DFT results

Q: What does PBE give for alpha-CaF2?
A: The theoretical largest E_g near the Fermi energy is 7.138 eV and the theoretical energy of the lowest unoccupied state relative to the highest occupied state is 7.138 eV.
Measurements on it find a band gap of 12.0 eV (fluorite).

Q: What does r2SCAN give for GaTh2 in #140?
A: The atomic volume is 27.7 Å³/atom.
When GaTh2 (I4/mcm) is measured, the volume is 27.75 Å³/atom (diffraction).

Task: estimate the PET-MAD-S 1.6 (machine-learned potential) result for the (0001) surface plane of hcp Rh (11.0 Å thin film).
Answer: surface formation energy 2.34 J/m^2

Q: What does PBE0@PBE give for a sheet of SnGeSSe in P21/m (1 layer)?
A: The electron affinity (EA) is 3.31 eV.

Q: What does MS2 give for the (110) surface plane of bcc In (13.5 Å thin film)?
A: The theoretical band gap E_g is 0.00 eV.
Experiment gives bulk In (I4/mmm) a band gap of 0 eV (a metal, no gap).

Q: What does PBE give for Sn2Cu3Mn3 in #38?
A: The a is 4.353 Å, the length of lattice vector b is 5.583 Å, the c-axis length is 9.717 Å, the theoretical density is 8.338 g cm⁻³, the average nearest-neighbour interatomic distance is 2.634 Å and the avg. distance from Cu to its 12 NNs is 2.748 Å.

Task: estimate the r²SCAN+rVV10 result for neutral antisite Se on the S sublattice in Pt3S2Se4 in #12 (simulation box of 27 atoms).
Answer: avg. 1NN radial relaxation around the defect (+ outward, − inward) 0.013 Å and maximum atomic displacement in the host lattice 0.041 Å

Task: estimate the PBEsol result for a neutral Al vacancy (4-fold site) in PtCuAl4 in R-3m (24-atom cell, from the pure elements) (remark: doubtful: a label or description may not fit the structure that was computed).
Answer: defect formation energy 2.19 eV